DFT results

TaHf3O (space group Pm-3m, #221), +1.5% strain applied along the [110] axis by HISS+SOC => volume 17.6 Å³ per atom
Pt5Mn (space group Cmmm, #65), biaxially strained by +1% in the (010) plane by HSE => volume 15.2 Å³ per atom
InB4N5 (space group Imm2, #44) by PET-OMat-S (machine-learned potential) => volume 7.5 Å³ per atom
rhombohedral NbKO3 by r²SCAN => volume 13.0 Å³ per atom; vs experiment: NbKO3 (P4mm): volume = 12.98 Å³/atom (diffraction)